Calculated properties

## Al1 B1 Bi1 Pd6 (space group P-6, No. 174), -3.6% uniaxial strain along [0001], other dimensions held
DFT (r2SCAN) results
density of states within about 0.2 eV of the Fermi level: 0.294 states/eV per atom
uniaxial stress, positive in tension: -9.167 GPa

## Ti3Ir3GeSi2 (space group P-62m)
PET-OMat-S (machine-learned potential) results
shear modulus (Hill average): 81.18 GPa
Young's modulus (Hill average): 214.5 GPa
elastic constant C11: 328.9 GPa
elastic constant C12: 152.3 GPa
elastic constant C13: 149.0 GPa
elastic constant C33: 254.5 GPa

## Hf1 Se2 Sn1 Te2 (space group Pm, No. 6)
rev-vdW-DF2 results
density of states within about 0.2 eV of the Fermi level: 0.284 states/eV per atom

## Al2 As1 Sb1 (space group R3m, No. 160), +1.5% biaxial strain in the (0001) plane, other dimensions held
PET-OMat-S (machine-learned potential) results
lowest optical phonon at the zone centre (negative if imaginary): 60.78 cm⁻¹

## C1 Si1 (space group R-3m, No. 166), -1.6% uniaxial strain along [11-20]
GFN1-xTB (tight binding) results
lowest optical phonon at the zone centre (negative if imaginary): 202.2 cm⁻¹

## tetragonal Cu2HgI4
DFT (LDA) results
elastic constant C33: 36.25 GPa
elastic constant C44: 14.02 GPa
Poisson's ratio (Hill average): 0.369
longitudinal speed of sound in a polycrystal: 2.693 km/s
transverse speed of sound in a polycrystal: 1.227 km/s
elastic Debye temperature: 133.7 K

## B1 NbC
SevenNet-0 (machine-learned potential) results
volume: 11.4 Å³ per atom
measured: volume = 11.16 Å³/atom (diffraction)

## Ge1 O8 Pb2 Si1 (space group P-4m2, No. 115)
PET-OMat-S (machine-learned potential) results
remark: without LO-TO splitting
highest zone-center phonon: 983 cm⁻¹

## fluorite-type PtAl2 (space group Fm-3m)
DFT (PBE) results
lattice constant a: 5.944 Å
density: 7.875 g/cm³
mean distance to the nearest neighbour: 2.574 Å
measured: a = 5.922 Å (cubic), density = 7.963 g/cm³ (X-ray)

## Cu2PbO2 (space group C2/c), -1.5% biaxial strain in the (010) plane
SCAN results
electron effective mass: 0.41 electron masses

## Ag3 As1 Ca3 P2 (space group P-6, No. 174)
PET-OMat-S (machine-learned potential) results
elastic constant C44: 39.60 GPa

## ScNi6C2Te2 (space group Pm), +1.2% biaxial strain in the (100) plane
DFT (PBEsol) results
density of states within about 0.4 eV of the Fermi level: 0.564 states/eV per atom
energy relative to the unstrained cell: 1.572 meV/atom
mean in-plane stress, positive in tension: 1.427 GPa

## VMoN2 (space group P-3m1), +1.5% biaxial strain in the (0001) plane
CHGNet 0.3.0 (machine-learned potential) results
remark: without LO-TO splitting
highest zone-center phonon: 522 cm⁻¹

## Cd2 Mg1 (space group C2/m, No. 12), -1% biaxial strain in the (001) plane
DFT (PBEsol) results
lattice constant a: 11.26 Å
lattice constant b: 3.087 Å
lattice constant c: 7.337 Å
density: 6.789 g/cm³
mean distance to the nearest neighbour: 3.020 Å
shortest distance from Cd to its first shell of neighbours: 3.011 Å

## Ge1 Si4 (space group R3m, No. 160), +1.5% biaxial strain in the (0001) plane
DFT (PBE) results
electron effective mass: 0.27 electron masses

## Li2WO4 (space group Fd-3m), +2.4% biaxial strain in the (001) plane, other dimensions held
optB88-vdW results
energy relative to the unstrained cell: 5.528 meV/atom
mean in-plane stress, positive in tension: 3.071 GPa

## S2 Ti1 (space group I-42d, No. 122)
AM05 results
calculated band gap: 1.41 eV
measured: S2 Ti1 (C6, P-3m1): optical gap = 0.7 eV (298 K, Ti1+xS2, x near 0)

## GeSi7 (space group Amm2), at 4.5 GPa
DFT (LDA) results
volume: 19.0 Å³ per atom

## Cu1 O7 V2 Zn1 (space group C2, No. 5)
PBE+U results
magnetic moment: 0.09 μB per atom

## O4 Ta1 V1 (space group Cmmm, No. 65)
DFT (PBE) results
volume: 11.3 Å³ per atom

## cubic AlP
DFT (PBE) results
volume: 21.1 Å³ per atom

## BaTiO3 (space group Amm2), at 2.5 GPa
DFT (PBEsol) results
lattice constant a: 3.944 Å
lattice constant b: 5.614 Å
lattice constant c: 5.624 Å
density: 6.221 g/cm³
mean distance to the nearest neighbour: 2.076 Å
shortest distance from Ba to its first shell of neighbours: 2.748 Å
measured: BaTiO3 (Amm2): a = 3.983, b = 5.675, c = 5.695 Å (diffraction, on the paper's own axes); BaTiO3 (phase not stated) at ambient pressure: density = 6.017 g/cm³ (annealed commercial powder, X-ray diffraction)

## N2 O1 Si1 Zr1 (space group Cc, No. 9)
DFT (PBEsol) results
volume: 15.5 Å³ per atom

## Ge1 Mg1 N4 Si2 (space group I-4, No. 82), at 16 GPa
DFT (PBEsol) results
change in volume: -10.20 %